DFT results

Crystal; Space group; Case; expt.; Functional; Result
Mg2NF; I41/amd; +2% biaxial strain in the (110) plane; "unstrained Mg2NF (I41/amd): a = 4.186, c = 10.042 Å (diffraction); unstrained Mg2NF (tetragonal, I41/amd): density 3.07 g/cm³ (X-ray density, powder X-ray diffraction)"; GGA-PBEsol; "length of lattice vector a 4.209 angstrom; unit-cell edge length c 10.22 angstrom; calculated density 2.996 g/cm3; mean nearest-neighbour distance 2.141 angstrom; shortest center-to-vertex distance in the Mg coordination polyhedron 2.141 angstrom; longest center-to-vertex distance in the Mg coordination polyhedron 2.163 angstrom"
cadmium gallate; No. 111; (001) biaxial strain, ε = +2.4%; unstrained CdGa2O4 (spinel, Fd-3m): density 6.62 g/cm³ (X-ray density); r²SCAN; "length of lattice vector a 4.440 angstrom; unit-cell edge length c 5.107 angstrom; calculated density 5.209 g/cm3; mean nearest-neighbour distance 1.911 angstrom; shortest center-to-vertex distance in the O coordination polyhedron 1.864 angstrom; longest center-to-vertex distance in the O coordination polyhedron 1.864 angstrom"
Sr3SSe2; No. 164; at 1 gigapascals; -; r²SCAN; "length of lattice vector a 4.351 angstrom; unit-cell edge length c 10.66 angstrom; calculated density 4.301 g/cm3; mean nearest-neighbour distance 3.066 angstrom; shortest center-to-vertex distance in the S coordination polyhedron 3.033 angstrom; longest center-to-vertex distance in the S coordination polyhedron 3.033 angstrom"
ZnMn2SnO6; No. 146; -; -; r²SCAN; "length of lattice vector a 5.157 angstrom; unit-cell edge length c 14.02 angstrom; calculated density 6.016 g/cm3; mean nearest-neighbour distance 1.974 angstrom"
PNO2F6; No. 65; at 1.5 gigapascals; -; HSE06+D3; "length of lattice vector a 6.428 angstrom; unit-cell edge length c 5.220 angstrom; calculated density 2.797 g/cm3; mean nearest-neighbour distance 1.462 angstrom; shortest center-to-vertex distance in the P coordination polyhedron 1.600 angstrom; longest center-to-vertex distance in the P coordination polyhedron 1.615 angstrom"
ScHfAg; No. 11; -; -; r²SCAN; "length of lattice vector a 3.223 angstrom; b 4.912 angstrom; unit-cell edge length c 7.996 angstrom; calculated density 8.873 g/cm3; mean nearest-neighbour distance 2.982 angstrom; average distance from Sc to its 12 nearest neighbors 3.093 angstrom"
CaMo2O4; No. 141; -; -; r²SCAN; "length of lattice vector a 6.848 angstrom; unit-cell edge length c 7.174 angstrom; calculated density 5.844 g/cm3; mean nearest-neighbour distance 2.147 angstrom"
RbAg2AuS2; No. 12; (010) biaxial strain, ε = -1.6%; -; r²SCAN; "length of lattice vector a 10.21 angstrom; b 5.856 angstrom; unit-cell edge length c 5.588 angstrom; calculated density 5.591 g/cm3; mean nearest-neighbour distance 2.562 angstrom; shortest center-to-vertex distance in the Rb coordination polyhedron 3.566 angstrom"
La2Zn2PSbO2; No. 99; -; -; r²SCAN; "length of lattice vector a 4.125 angstrom; unit-cell edge length c 9.294 angstrom; calculated density 6.230 g/cm3; mean nearest-neighbour distance 2.469 angstrom; shortest center-to-vertex distance in the La coordination polyhedron 2.382 angstrom; longest center-to-vertex distance in the La coordination polyhedron 2.392 angstrom"
CsCl-type LiPd; Pm-3m; +3% biaxial strain in the (111) plane; unstrained LiPd (Pm-3m): a = 2.986 Å (diffraction); r²SCAN; "length of lattice vector a 3.001 angstrom; calculated density 6.973 g/cm3; mean nearest-neighbour distance 2.515 angstrom; shortest center-to-vertex distance in the Pd coordination polyhedron 2.515 angstrom; longest center-to-vertex distance in the Pd coordination polyhedron 2.627 angstrom; out-of-plane strain ε_⊥ for the (111) orientation -1.881 %"
wurtzite SiGe; No. 186; (0001) biaxial strain, ε = -2.4%; -; r²SCAN; "length of lattice vector a 3.810 angstrom; unit-cell edge length c 6.497 angstrom; calculated density 4.096 g/cm3; mean nearest-neighbour distance 2.356 angstrom; shortest center-to-vertex distance in the Ge coordination polyhedron 2.356 angstrom; longest center-to-vertex distance in the Ge coordination polyhedron 2.403 angstrom"
Al5PAs3Sb; No. 44; -; -; r²SCAN; "length of lattice vector a 4.058 angstrom; b 4.059 angstrom; unit-cell edge length c 28.65 angstrom; calculated density 3.607 g/cm3; mean nearest-neighbour distance 2.466 angstrom"
YTaAs; No. 139; (001) biaxial strain, ε = +2.25%; -; r²SCAN; "length of lattice vector a 4.082 angstrom; unit-cell edge length c 15.14 angstrom; calculated density 9.076 g/cm3; mean nearest-neighbour distance 2.858 angstrom; shortest center-to-vertex distance in the Y coordination polyhedron 2.969 angstrom; longest center-to-vertex distance in the Y coordination polyhedron 3.034 angstrom"
Ti2AlN; No. 160; -; Ti2AlN (P63/mmc): density 4.3 g/cm³; r²SCAN; "length of lattice vector a 2.968 angstrom; unit-cell edge length c 20.57 angstrom; calculated density 4.341 g/cm3; mean nearest-neighbour distance 2.260 angstrom"
Ga2Sb; P63/mmc; +2.4% uniaxial strain along [0001]; -; r²SCAN; "length of lattice vector a 5.004 angstrom; unit-cell edge length c 6.157 angstrom; calculated density 6.496 g/cm3; mean nearest-neighbour distance 2.952 angstrom; shortest center-to-vertex distance in the Ga coordination polyhedron 2.889 angstrom; longest center-to-vertex distance in the Ga coordination polyhedron 3.274 angstrom"
AuIn2; No. 225; -; a = 6.5 Å (C1 (fluorite or antifluorite type)), density 10.3 g/cm³; r²SCAN; "length of lattice vector a 6.581 angstrom; calculated density 9.942 g/cm3; mean nearest-neighbour distance 2.850 angstrom; average distance from Au to its 8 nearest neighbors 2.850 angstrom"